- Cu in Fm-3m, (110) surface, 10.1 Å film: DFT-PBEsol mean NN distance 2.473 Å, film thickness (nucleus to nucleus) 8.690 Å, shortest interatomic distance d_min 2.461 Å
- platinum dibismuthide in P31m, no. 157, substitutional In on the Bi site (In_Bi) (site 1 of 3), 1-in-18 replacement: DFT-r2SCAN density of states within about 0.4 eV of the Fermi energy 0.396 states/eV per atom
- NaSc3HgAs4 in P-43m, no. 215: PBE0 calculated energy gap 2.02 eV
- ZrCo6Si5Ge in P6mm, no. 183: r²SCAN+rVV10 (remark: doubtful: it includes the strain energy of another functional's geometry) formation energy -0.46 eV/atom
- corundum-type dititanium trioxide in R-3c, no. 167: DFT-PBE lattice constant a 5.100 Å, c lattice constant 14.01 Å, ρ_calc 4.538 g/cm^3, mean NN distance 2.021 Å, shortest interatomic distance d_min 2.021 Å [experiment: a = 5.148, c = 13.63 Å (corundum type), density = 4.6 g/cm³ (trigonal)]
- ordered Sn0.5Ge0.25Si0.25O2 in C2, no. 5, neutral interstitial Ge (Ge_i), 24-atom host supercell, chemical potentials taken from the elemental phases: DFT-PBE defect formation enthalpy ΔH_f 0.68 eV
- vacancy-ordered double perovskite caesium hafnium chloride: HSE06@PBE calculated lowest direct band-gap energy E_dir 5.781 eV [experiment: optical gap = 5.6 eV (powder, photoluminescence excitation maximum of the intrinsic 375 nm emission)]
- B2NP in P3m1, no. 156, (11-20) face, 7.2-Å-thick slab: DFT-PBE calculated energy gap 0.98 eV